Calculated properties

PET-OMat-S (machine-learned potential) run on SnGe₆SeTe₆ (Cm, no. 8), +4.5% [100] uniaxial strain finished: V/N = 29.3 Å^3/atom
PET-OMat-S (machine-learned potential) run on Ni₂CN (P4/mmm, no. 123) finished: V/N = 8.4 Å^3/atom
GGA-PBEsol run on TiTaSiGe (Pmm2, no. 25), -2% [010] uniaxial strain finished: V/N = 15.4 Å^3/atom
GGA-PBEsol run on calcium mercury hydride Ca₂HgH₆ (I4/mmm, no. 139) finished: V/N = 11.0 Å^3/atom
GGA-PBEsol run on tin lead silicide Sn₂Pb₃Si₃ (R3m, no. 160) finished: V/N = 27.6 Å^3/atom
GGA-PBE run on tetragonal SrTiO3 (I4/mcm) finished: V/N = 12.2 Å^3/atom [lab value: volume = 11.84 Å³/atom (diffraction)]
PET-MAD-S 1.6 (machine-learned potential) run on Ge₉C (Cm, no. 8), (010) biaxial strain, ε = +1.5% finished: V/N = 20.7 Å^3/atom
PET-OMAD-S (machine-learned potential) run on Ti₂HfCN₂ (Immm, no. 71), at 4 gigapascals finished: V/N = 10.1 Å^3/atom